{"formula": "Pb3HgS4", "sg": "P4/mmm, tetragonal", "xc": "DFT-HSE06", "N(E) within ~0.2 eV of EF [states/eV per atom]": 0.021, "arithmetic mean of the Voigt and Reuss shear moduli [GPa]": 28.07, "Hill-averaged Young's modulus [GPa]": 71.89, "elastic tensor component C11 [GPa]": 86.55, "elastic tensor component C12 [GPa]": 45.86, "elastic tensor component C13 [GPa]": 24.86}
{"formula": "Ti4HfC4", "sg": "I4/m", "xc": "MACE-MPA-0 (machine-learned potential)", "elastic tensor component C44 [GPa]": 142.4, "νH": 0.223, "longitudinal acoustic velocity (polycrystalline average) [km/s]": 8.077, "transverse elastic wave velocity in the polycrystal [km/s]": 4.822, "θD from elastic constants [K]": 698.8}
{"formula": "MgZrRu4", "sg": "F-43m", "xc": "DFT-r2SCAN", "volume per atom [Å3/atom]": 16.0}
{"formula": "La2S2Se", "sg": "Immm", "xc": "DFT-PBEsol", "remark": "without LO-TO splitting", "ω_max(Γ) [cm⁻¹]": 262}
{"formula": "TaN", "sg": "I41md", "case": "+1.6% biaxial strain in the (001) plane", "xc": "DFT-PBEsol", "volume per atom [Å3/atom]": 10.9, "experiment": "unstrained TaN (P6/mmm): volume = 11.31 Å³/atom (diffraction)"}
{"formula": "TaNbV3", "sg": "Cm", "case": "at 12 GPa", "xc": "optB86b-vdW", "calculated band gap [eV]": 0.00}
{"formula": "AuAgS4", "sg": "P2/c, monoclinic", "xc": "DFT-PBEsol", "volume per atom [Å3/atom]": 19.6}
{"formula": "BaZnInGa2", "sg": "Imm2, orthorhombic", "xc": "MACE-MPA-0 (machine-learned potential)", "lowest zone-center optical phonon frequency (negative if imaginary) [cm⁻¹]": 58.49}